Computed values

compound & space group & system & theory & remark & result & measured \\
\hline
CsCoZrF$_7$ & Cmcm & - & PBE+U & - & formation enthalpy -3.39 eV/atom & - \\
CaIn & Pm$\bar{3}$m & at the lattice parameters of CaLi & r2SCAN & - & stiffness matrix element C44 24.46 GPa; longitudinal wave speed c$_L$ in a polycrystal 3.177 km s⁻¹; transverse acoustic velocity v$_T$ in polycrystalline form 1.912 km s⁻¹; elastic-constant Debye temperature T$_D$ 198.1 K & - \\
WAlSe$_4$ & Pmmm & - & HSE06 & - & electronic DOS in a window of about ±0.4 eV centered on the Fermi energy 0.367 states/eV per atom & - \\
Mn2Pd3 & I4/mmm & spins up-up-down & MS-B86bl & - & magnetic moment per atom 0.60 μB/atom & - \\
MnFeSn & Pnma & - & r2SCAN & - & magnetic moment per atom 1.92 μB/atom & - \\
MgTiN$_2$ & R$\bar{3}$m & - & LDA (VWN) & doubtful: the gap is so narrow that the bands may be inverted & CBM effective mass 0.41 m₀ & - \\
CoCu & P-6m2 & at 2 GPa & LAK & - & magnetic moment per atom 0.90 μB/atom & - \\
Ag$_6$SbPS$_6$ & R3 & - & rSCAN & - & formation enthalpy -0.19 eV/atom & - \\
ordered In$_{0.6}$Ga$_{0.4}$P & P4/mmm & - & PET-OMat-S (machine-learned potential) & - & formation enthalpy 0.11 eV/atom & - \\
YTaN$_2$O & P3$_2$21 & - & HSEsol & - & calculated bandgap energy 2.83 eV & YTaN2O (alloy, Pnma): band gap 2.1 eV (diffuse reflectance) \\
V$_4$ZnAlC$_2$ & P$\bar{6}$m2 & +3% uniaxial deformation along [1$\bar{1}$00] & r2SCAN & - & electronic DOS in a window of about ±0.2 eV centered on the Fermi energy 0.586 states/eV per atom; energy relative to the unstrained structure 9.586 meV per atom; σ (uniaxial, tension positive) 8.638 GPa & - \\
TaMo$_2$B$_2$ & P4/mbm & +0.8% biaxial strain parallel to (001) & r2SCAN & - & lattice parameter along the a axis 6.139 Å; unit cell dimension c 3.159 Å; density ρ 11.01 g/cc; mean nearest-neighbour distance 2.220 Å; minimum first-shell coordination distance d$_{min}$ of Mo 2.387 Å; longest Mo–X distance (X = first-shell neighbor) 2.448 Å & - \\
Ta$_3$O$_8$ & Pmma & -1.5% uniaxial deformation along [010] & r²SCAN+SOC & - & electronic DOS in a window of about ±0.4 eV centered on the Fermi energy 0.404 states/eV per atom & - \\
Cr3Si-type Mo$_3$Al & - & - & rev-vdW-DF2 & - & calculated bandgap energy 0.00 eV & band gap 0 eV (a metal, no gap) \\
TaWPtS6 & Cm & - & LDA (VWN) & doubtful: the average over energy may be far from the value at the Fermi level itself, and can even change the other way & electronic DOS in a window of about ±0.2 eV centered on the Fermi energy 0.426 states/eV per atom & - \\
MoAs$_2$ (molybdenum diarsenide) & Cmc2$_1$ & +2% biaxial strain parallel to (001) & PBEsol & - & electronic DOS in a window of about ±0.2 eV centered on the Fermi energy 0.213 states/eV per atom; energy relative to the unstrained structure 11.89 meV per atom; average of the two in-plane principal stresses (tension taken as positive) 5.650 GPa & - \\